DFT results

- CsCl-type TaW: GGA-PBE mean atomic volume 17.0 A^3/atom
- orthorhombic ordered Si0.5Ge0.5 (space group #44): MACE-MPA-0 (machine-learned potential) arithmetic mean of the Voigt and Reuss shear moduli 44.07 GPa, aggregate Young's modulus Y (VRH) 111.5 GPa
- orthorhombic ordered Mg0.5Zn0.5O (space group #25), Pmm2 order: rigid-ion Morse (force field) mean atomic volume 11.9 A^3/atom
- Th3P4-type Hf3N4: GGA-PBEsol mean atomic volume 10.5 A^3/atom [experimental value: volume = 10.75 Å³/atom (diffraction)]
- cubic InN (space group #216): GGA-PBE shear sound speed (polycrystalline) 2.807 km/s, Debye temperature (elastic) 371.2 K [experimental value: InN (P63mc): Debye temperature = 660 K (calorimetric, fit over narrow temperature range, heat capacity Debye fit)]
- rhombohedral MnCdTe2 (space group #160): WC (remark: not the ground state) magnetic moment 1.25 Bohr magnetons per atom
- beta-Zr2N2S, -3% uniaxial strain along [1-100]: r²SCAN hole effective mass (harmonic mean over directions) 0.481 m₀, strain energy 8.044 meV per atom, tension-positive uniaxial stress -5.803 GPa
- cubic Mo3Ga (space group #223), on the lattice of Cr3Ga: r²SCAN theoretical energy band gap 0.00 eV [experimental value: unstrained Mo3Ga (A15, Pm-3n): band gap = 0 eV (a metal, no gap)]
- trigonal ZrSnTe4 (space group #164): LDA electronic density of states near the Fermi level (within about 0.2 eV) 0.361 states/eV per atom
- rhombohedral ordered AlP0.5As0.5 (space group #160), +1% biaxial strain in the (0001) plane: GW (G0W0@PBEsol) theoretical energy band gap 2.06 eV
- cubic perovskite BaCrO3 (space group #221): HSE (remark: not the ground state) theoretical energy band gap 0.00 eV
- cubic RePtNiGa (space group #216): MACE-MPA-0 (machine-learned potential) (remark: not the ground state; without LO-TO splitting) maximum zone-center phonon frequency (no LO-TO splitting) 164 cm^-1
- monoclinic ordered In0.25Ga0.25Al0.5P (space group #8): PET-MAD-S 1.6 (machine-learned potential) mean atomic volume 21.7 A^3/atom
- monoclinic ordered Al0.5Ga1.5O3 (space group #8): GFN1-xTB (tight binding) mean atomic volume 11.1 A^3/atom
- R-phase BiFeO3: vdW-DF-C09 highest spin magnetic moment among all atomic sites 3.647 Bohr magnetons [experimental value: ordered moment = 3.75 μB (R3c, for Fe)]
- tetragonal TaCoNiAl (space group #99): r²SCAN electronic density of states near the Fermi level (within about 0.2 eV) 0.677 states/eV per atom, Fermi velocity averaged over the Fermi surface 3.439 10⁵ m/s
- tetragonal BaSrRuSnO6 (space group #82): HSEsol magnetic moment 0.20 Bohr magnetons per atom
- B4 MgSe: GGA-PBE mean atomic volume 26.9 A^3/atom
- monoclinic YGaAlN3 (space group #8), +3% uniaxial strain along [100]: HSE06@PBE theoretical energy band gap 3.75 eV
- orthorhombic ordered PtGe0.5Si0.5 (space group #31), +0.75% biaxial strain in the (010) plane: GGA-PBE mean atomic volume 16.2 A^3/atom
- rhombohedral Fe4Ni (space group #166), at 6 GPa: GGA-PBE (remark: doubtful) electronic density of states near the Fermi level (within about 0.2 eV) 1.460 states/eV per atom, spin polarisation of the electronic states near the Fermi level 2.57 %, highest spin magnetic moment among all atomic sites 1.933 Bohr magnetons
- hexagonal Co5Pd3 (space group #187), -0.5% uniaxial strain along [0001]: GGA-PBE mean atomic volume 12.7 A^3/atom
- tetragonal AuI (space group #138): GW (G0W0@PBE) theoretical energy band gap 2.10 eV
- AlN, -0.8% uniaxial strain along [0001]: PBEsol+D3 theoretical minimum vertical band gap 4.311 eV [experimental value: unstrained AlN (wurtzite, P63mc): band gap = 5.9 eV (300 K)]